DFT results

| Crystal | Space group | Case | Functional | Remark | Result | expt. |
|---|---|---|---|---|---|---|
| rhombohedral TaZrC₂ | R-3m, No. 166 | - | DFT (PBEsol) | - | electronic density of states near the Fermi level (within about 0.2 eV) 0.281 states/eV per atom; mean Fermi speed 7.288 10⁵ m/s | - |
| titanium dibromide | - | free-standing 2D crystal | hybrid DFT (HSE06) | - | CBM depth below vacuum 4.1 eV | - |
| rhombohedral AlBiSc₂O₆ | R3, No. 146 | - | DFT (PBEsol) | - | theoretical Eg^dir 2.551 eV | - |
| tetragonal ordered Cd₀.₂Mg₀.₈O | I-4m2, No. 119 | -1.6% biaxial strain in the (001) plane | SCAN | - | average volume per atom 12 Å³/atom | - |
| hexagonal ZrSiC₂ | P6₃mc, No. 186 | - | MS2 | - | me* 0.47 m_e | - |
| rhombohedral ordered In₀.₈Ga₀.₂P₀.₂As₀.₈ | R3m, No. 160 | -2.4% uniaxial strain along [0001] | DFT (PBEsol) | - | cell length a 4.243 angstrom; unit cell dimension c 50.46 angstrom; ρ_calc 5.444 g cm⁻³; average nearest-neighbour interatomic distance 2.539 angstrom; minimum first-shell distance around P 2.341 angstrom; longest P–neighbour distance in the first coordination sphere 2.565 angstrom | - |
| orthorhombic KC | Immm, No. 71 | - | DFT-LDA | - | B0 27 GPa | - |
| TiSSe | R3m | - | PBE+D3(BJ) | - | mean Fermi speed 2.029 10⁵ m/s | - |
| trigonal Al₂CaSi₂ | P-3m1, No. 164 | - | DFT (PBEsol) | - | average volume per atom 21 Å³/atom | volume 21.11 Å³/atom (diffraction) |
| Cs2SeBr6 | Fm-3m | - | HSE06@PBE | - | theoretical bandgap energy 2.7 eV | - |
| tetragonal NbTiSi₄ | I4/mmm, No. 139 | - | MACE-MPA-0 (machine-learned potential) | - | average volume per atom 16 Å³/atom | - |
| W2MoTaN4 | P3m1 | -1.2% uniaxial strain along [1-100] | DFT (PBE) | - | theoretical bandgap energy 0.0 eV | - |
| hexagonal ordered Ta₀.₅Nb₀.₅C | P-6m2, No. 187 | - | PET-OMat-S (machine-learned potential) | - | lowest zone-center optical phonon frequency (negative if imaginary) 45.23 cm-1 | - |
| tetragonal AlGaCuFe | P4mm, No. 99 | at 8 GPa | CHGNet 0.3.0 (machine-learned potential) | - | average volume per atom 12 Å³/atom | - |
| ordered In₀.₅Ga₀.₅S | - | free-standing 2D crystal, on the lattice of InGaSe2 | DFT (PBEsol) | doubtful | harmonic average of the effective mass of holes over crystal directions 2.577 m_e | - |
| rock-salt lithium chloride | Fm-3m, No. 225 | - | DFT (r2SCAN) | - | average volume per atom 16 Å³/atom | volume 17.00 Å³/atom (diffraction) |
| La2Au2GePb | P3m1 | - | rSCAN | - | average volume per atom 26 Å³/atom | - |
| monoclinic ordered Hf₀.₂₅Ti₀.₇₅O₂ | P2, No. 3 | +2.25% biaxial strain in the (001) plane, other dimensions held | DFT (PBE) | doubtful | strain energy 13.47 meV per atom | - |
| monoclinic Al₂Co₂Ti₃ | C2/m, No. 12 | +0.75% biaxial strain in the (001) plane | DFT (PBEsol) | - | average volume per atom 14 Å³/atom | - |
| rhombohedral Mo₄W₃ | R-3m, No. 166 | - | PET-OMat-S (machine-learned potential) | without LO-TO splitting | maximum zone-center phonon frequency (no LO-TO splitting) 219 cm-1 | - |
| orthorhombic titanium orthosilicate | Cmmm, No. 65 | +1% biaxial strain in the (001) plane, other dimensions held | DFT (PBE) | - | lowest zone-center optical phonon frequency (negative if imaginary) -91.18 cm-1 | - |
| orthorhombic phosphorus | Cmce, No. 64 | +2.4% biaxial strain in the (010) plane, other dimensions held | PBE+D4 | - | lowest zone-center optical phonon frequency (negative if imaginary) 106.4 cm-1 | - |
| tetragonal RuFe | P4/mmm, No. 123 | +1% uniaxial strain along [100], other dimensions held | r²SCAN+rVV10 | doubtful | electronic density of states near the Fermi level (within about 0.2 eV) 1.308 states/eV per atom; mean Fermi speed 4.516 10⁵ m/s; strain energy 2.128 meV per atom; uniaxial stress σ (positive in tension) 5.847 GPa | - |
| Sr2HfSnO6 | Fm-3m | - | SevenNet-0 (machine-learned potential) | without LO-TO splitting | maximum zone-center phonon frequency (no LO-TO splitting) 791 cm-1 | - |